DFT results

1. Pb5SnS5Te (P3m1, #156): r2SCAN+rVV10 a 4.129 angstrom, unit-cell parameter c 22.89 angstrom
2. SrCaGe (P4/nmm, #129), substitutional Y impurity at the Ca site (Y_{Ca}), 1 of 8 replaced: r2SCAN meta-GGA a 4.945 angstrom, unit-cell parameter c 7.755 angstrom, avg. dopant–NN distance (4 neighbors) 2.953 angstrom, ΔV_atom/V_atom 0.031 %
3. SrV3O7 (Pmmn, #59), substitutional Bi impurity at the vanadium site (Bi_{V}) (9-fold site), 1 of 12 replaced: r2SCAN meta-GGA a 5.268 angstrom, unit-cell edge length b 10.62 angstrom, unit-cell parameter c 5.514 angstrom, mean separation between the doped site and its nearest neighbour (NN) 2.059 angstrom, ΔV_atom/V_atom 3.122 %
4. Ca4GeS5 (I4, #79): r2SCAN meta-GGA a 8.971 angstrom, unit-cell parameter c 5.690 angstrom, mass per unit volume 2.852 g/cc, average distance from each atom to its closest neighbor 2.739 angstrom, shortest nearest-neighbor distance 2.397 angstrom
5. L12 VRh3, substitutional Cr impurity at the Rh site (Cr_{Rh}), 1 of 24 replaced: r2SCAN meta-GGA a 3.774 angstrom, avg. dopant–NN distance (12 neighbors) 2.665 angstrom, ΔV_atom/V_atom -0.023 %
6. Ge11C (C2), Ga substituting for Ge (site 6 of 6), 1 in 22: r2SCAN meta-GGA a 8.184 angstrom, unit-cell edge length b 8.085 angstrom, unit-cell parameter c 6.986 angstrom, mean separation between the doped site and its nearest neighbour (NN) 2.070 angstrom, ΔV_atom/V_atom 0.345 %
7. Cu3Sn (P6_3/mmc, #194), substitutional Pt impurity at the Sn site (Pt_{Sn}), 1 of 6 replaced: r2SCAN meta-GGA a 5.441 angstrom, unit-cell parameter c 4.293 angstrom, avg. dopant–NN distance (12 neighbors) 2.662 angstrom, ΔV_atom/V_atom -2.001 %
8. ordered Ga0.5Al0.5As (P-3m1, #164): r2SCAN meta-GGA a 3.782 angstrom, unit-cell parameter c 6.030 angstrom
9. FeCl3 (P1, #1), substitutional Zn impurity at the Fe site (Zn_{Fe}) (site 1 of 2), 1 of 8 replaced: rVV10 a 3.684 angstrom, unit-cell edge length b 6.719 angstrom, unit-cell parameter c 9.200 angstrom, avg. dopant–NN distance (4 neighbors) 2.324 angstrom, ΔV_atom/V_atom -0.758 %
10. ordered Ta0.5Nb2.5Ir (P-4m2, #115): r2SCAN meta-GGA a 5.139 angstrom, unit-cell parameter c 5.166 angstrom
11. L12 Ni3Ge (Pm-3m, #221), substitutional Sb impurity at the Ni site (Sb_{Ni}), 1 of 24 replaced: r2SCAN meta-GGA a 3.575 angstrom, avg. dopant–NN distance (12 neighbors) 2.611 angstrom, ΔV_atom/V_atom 3.619 %
12. Ga3Al2As2Sb3 (I-4m2, #119), substitutional Si impurity at the Ga site (Si_{Ga}) (next to 4 Sb), 1 of 9 replaced: r2SCAN meta-GGA a 4.224 angstrom, unit-cell parameter c 29.81 angstrom, avg. dopant–NN distance (4 neighbors) 2.618 angstrom, ΔV_atom/V_atom 0.384 %
13. Cd5ZnS2Te4 (P1, #1), substitutional I impurity at the Te site (I_{Te}) (site 3 of 4), 1 of 8 replaced: r2SCAN meta-GGA a 4.467 angstrom, unit-cell edge length b 7.757 angstrom, unit-cell parameter c 11.70 angstrom, avg. dopant–NN distance (4 neighbors) 3.028 angstrom, ΔV_atom/V_atom 2.408 %
14. Ti2Ni (Fd-3m, #227), substitutional Pd impurity at the Ni site (Pd_{Ni}), 1 of 8 replaced: r2SCAN meta-GGA a 11.30 angstrom, avg. dopant–NN distance (12 neighbors) 2.756 angstrom, ΔV_atom/V_atom 1.671 %
15. ordered Ag3In0.5Al0.5 (R-3, #148), substitutional Mg impurity at the In site (Mg_{In}), 1 of 4 replaced: r2SCAN meta-GGA a 7.702 angstrom, unit-cell parameter c 8.458 angstrom, avg. dopant–NN distance (12 neighbors) 2.944 angstrom, ΔV_atom/V_atom -0.809 %
16. Ba5Sn2Bi (I4/mcm, #140): r2SCAN meta-GGA a 9.206 angstrom, unit-cell parameter c 16.55 angstrom
17. Cu2ZnSiS4 (Pc), Pb substituting for Cu (site 2 of 2), 1 in 8: r2SCAN meta-GGA a 6.237 angstrom, unit-cell edge length b 6.534 angstrom, unit-cell parameter c 9.634 angstrom, avg. dopant–NN distance (4 neighbors) 2.800 angstrom, ΔV_atom/V_atom 4.534 %
18. ordered Cs1.5Na1.5As (R-3m, #166), substitutional Pb impurity at the Na site (Pb_{Na}), 1 of 12 replaced: r2SCAN meta-GGA a 6.728 angstrom, unit-cell parameter c 24.88 angstrom, ΔV_atom/V_atom -0.346 %
19. Zr3WN6 (Cmc2_1, #36): DFT (PBEsol) a 8.530 angstrom, unit-cell edge length b 10.83 angstrom, unit-cell parameter c 5.294 angstrom
20. NdGa6 (P4/nbm, #125): DFT (PBEsol) a 5.897 angstrom, unit-cell parameter c 7.645 angstrom; vs lab value: a = 5.991, c = 7.608 Å (Ga6Pu type)
21. Mn23C6 (Fm-3m, #225), substitutional Cu impurity at the Mn site (Cu_{Mn}) (12-fold site), 1 of 23 replaced: r2SCAN meta-GGA (remark: doubtful) a 10.44 angstrom, avg. dopant–NN distance (12 neighbors) 2.488 angstrom, ΔV_atom/V_atom -2.181 %
22. PtCu3 (R-3m, #166): r2SCAN meta-GGA a 2.659 angstrom, unit-cell parameter c 49.85 angstrom, mass per unit volume 12.59 g/cc, average distance from each atom to its closest neighbor 2.561 angstrom, shortest nearest-neighbor distance 2.504 angstrom
23. ordered Zr0.5Ti0.5Se2 (C2/m, #12): r2SCAN+D3(BJ) a 13.74 angstrom, unit-cell edge length b 3.670 angstrom, unit-cell parameter c 6.359 angstrom
24. SrCu3O4 (P4/mmm, #123): r2SCAN meta-GGA a 5.458 angstrom, unit-cell parameter c 3.562 angstrom; vs lab value: SrCu3O4 (P4/mmm): a = 5.42 Å (film, 30 nm, electron diffraction)